Computed values

Within rev-vdW-DF2, TaSn<sub>2</sub>S<sub>6</sub> [P-3m1, no. 164] is found to have an atomic volume of 22 Å³/atom.
HfWO<sub>5</sub> [Pm, no. 6] was studied in PET-OMat-S (machine-learned potential), where its atomic volume equals 14 Å³/atom.
YBi<sub>2</sub>O<sub>4</sub>Cl [P4/mmm, no. 123] was studied in PBE, where its atomic volume equals 17 Å³/atom. In experiments on YBi2O4Cl (P4/mmm), the volume is 16.46 Å³/atom (diffraction).
Within PBE, SnSi<sub>2</sub>O<sub>6</sub> [C222, no. 21] is found to have an atomic volume of 17 Å³/atom.